DFT results

Q: What does DFT-HSE06 give for the (001) surface of Rb2UO4 in I4/mmm (ending in Rb over O, from the bulk band edges)?
A: The electron affinity χ is 0.74 eV.

Task: estimate the DFT-r2SCAN result for the (10-10) surface of MgZnO2 in P3m1 (ending in MgO over ZnO, from the bulk band edges).
Answer: electron affinity χ 2.89 eV

Q: What does DFT-HSE06 give for HfMoO4(110) in C2/m (top layer O, then Hf, from the bulk band edges)?
A: The electron affinity χ is 4.90 eV.

Q: What does r2SCAN+rVV10 give for the (001) surface of Ba5Sb4 in Cmce (ending in 2 Ba over Sb, from the bulk band edges)?
A: The electron affinity χ is 1.87 eV.

Task: estimate the DFT-r2SCAN result for K2BeF4(100) in Pnma (top layer K (out of KF), then F (out of KF), K, 3 F, Be, Be, 3 F, K, KF, KF and K, from the bulk band edges).
Answer: electron affinity χ -1.01 eV

Q: What does DFT-r2SCAN give for 4H-Ge(0001) in P6_3/mmc (top layer Ge, then Ge, pattern: 1 of 2 that end so, from the bulk band edges)?
A: The electron affinity χ is 4.45 eV.
Measurements on Ge (Fd-3m) find an electron affinity of 4.13 eV (300 K).

Task: estimate the DFT-r2SCAN result for Cu2CdSiTeSe3(001) in Cm (top layer half a plane of Cu, then 2 Se, from the bulk band edges).
Answer: electron affinity χ 4.20 eV

Q: What does DFT-r2SCAN give for BaCuSeF(101) in P4/nmm (top layer Se, then CuF, from the bulk band edges)?
A: The electron affinity χ is 2.11 eV.

Task: estimate the r2SCAN+U result for the (001) surface of BaV3O8 in P21/m (ending in O over Ba, from the bulk band edges).
Answer: electron affinity χ 3.06 eV

Q: What does DFT-HSE06 give for Sr2BiIrO6(0001) in R-3 (top layer half a plane of Bi, then Sr, from the bulk band edges)?
A: The electron affinity χ is 2.83 eV.

Task: estimate the DFT-r2SCAN result for SrTiO3(101) in Imma (top layer O, then Ti2O2, from the bulk band edges).
Answer: electron affinity χ 4.28 eV
Measurements on SrTiO3 (perovskite, Pm-3m) find an electron affinity of 4.1 eV (single crystal).

Q: What does DFT-r2SCAN give for olivine-type Mg2SiSe4(011) (top layer half a plane of MgSe2, then Mg, from the bulk band edges)?
A: The electron affinity χ is 3.66 eV.

Task: estimate the r2SCAN+U result for the (001) face of Na3Fe(CO3)(PO4) in P2_1/m (top layer NaO, then C and O, from the bulk band edges).
Answer: electron affinity χ -0.17 eV

Q: What does DFT-HSE06 give for LaCuTeS(010) in P2_1/c (top layer La, then Te, from the bulk band edges)?
A: The electron affinity χ is 2.41 eV.

Task: estimate the DFT-HSE06 result for the (0001) surface of MnHfO3 in R-3 (ending in Mn over 3 O, from the bulk band edges).
Answer: electron affinity χ 0.67 eV

Task: estimate the DFT-HSE06 result for Sr4SnSe5(130) in I4 (top layer Sr4SnSe5, then Sr4SnSe5, from the bulk band edges).
Answer: electron affinity χ 1.87 eV

Q: What does DFT-HSE06 give for the (100) surface of C8HN4O2Rb in P21/c (ending in half a plane of OH over half a plane of RbCN2, half a plane of CN, half a plane of C, half a plane of CO, half a plane of CN, half a plane of C, half a plane of C, half a plane of CN, half a plane of CO, half a plane of C, half a plane of CN, half a plane of RbCN2, half a plane of OH and OH, from the bulk band edges)?
A: The electron affinity χ is 3.65 eV.

Task: estimate the DFT-HSE06 result for Na2S2O6·2H2O(010) in Pnma (top layer H, then H (out of NaH), O, Na (out of NaH) and 2 O, from the bulk band edges).
Answer: electron affinity χ -0.99 eV

Task: estimate the r2SCAN+U result for FePO4(010) in Cmcm (top layer half a plane of Fe, then 2 O, from the bulk band edges).
Answer: electron affinity χ 6.70 eV

Task: estimate the DFT-HSE06 result for olivine-type MgAl2S4(100) (top layer Mg, then 2 S, from the bulk band edges).
Answer: electron affinity χ 3.26 eV

Q: What does r2SCAN+U give for the (011) face of jimboite (Mn3(BO3)2) (top layer O, then MnO, from the bulk band edges)?
A: The electron affinity χ is 1.95 eV.

Task: estimate the DFT-HSE06 result for the (010) surface of CrSn(PO4)2 in P21/m (ending in 2 O over CrSnP2O4, from the bulk band edges).
Answer: electron affinity χ 4.90 eV

Task: estimate the r2SCAN+rVV10 result for AgGaTeSe(110) in Cc (top layer Ag, then Te and Ag, from the bulk band edges).
Answer: electron affinity χ 4.26 eV

Q: What does r2SCAN+rVV10 give for ordered W0.5Mo0.5Se2(0001) in P-6m2 (top layer Se, then Mo, from the bulk band edges)?
A: The electron affinity χ is 4.10 eV.

Q: What does r2SCAN+rVV10 give for ordered Mg0.4Cd0.6Se(1110) in I-4m2 (top layer Mg2Cd3Se5, then Mg2Cd3Se5, from the bulk band edges)?
A: The electron affinity χ is 4.41 eV.

Task: estimate the DFT-r2SCAN result for orthorhombic SrSnO3(001) in Pnma (top layer 2 O, then O, from the bulk band edges).
Answer: electron affinity χ 4.03 eV

Q: What does DFT-r2SCAN give for Ba3SrIrO6(02-21) in R-3c (top layer O, then O, BaSrO (out of BaSrO2) and O, from the bulk band edges)?
A: The electron affinity χ is 2.81 eV.

Task: estimate the DFT-r2SCAN result for the (010) surface of Cu2MnGeSe4 in Pmn21 (ending in 2 Se over 2 Cu, from the bulk band edges).
Answer: electron affinity χ 4.52 eV

Task: estimate the DFT-HSE06 result for ordered Hg0.5Cd0.5Te(112) in P-4m2 (top layer HgCdTe2, then HgCdTe2, from the bulk band edges).
Answer: electron affinity χ 4.73 eV

Q: What does DFT-HSE06 give for the (100) surface of CaAg2GeS4 in I-42m (ending in 2 S over CaAg2Ge, from the bulk band edges)?
A: The electron affinity χ is 4.38 eV.

Q: What does DFT-r2SCAN give for the (10-1) surface of CuIrF6 in P-1 (ending in half a plane of F over 2 F, CuIr, 2 F, 2 F, 2 F, CuIr, 2 F, 2 F, 2 F, CuIr, 2 F and 2 F, from the bulk band edges)?
A: The electron affinity χ is 7.07 eV.

Q: What does r2SCAN+U give for the (10-1) surface of NaMnF4 in P21/c (ending in F over F and NaMn, from the bulk band edges)?
A: The electron affinity χ is 5.43 eV.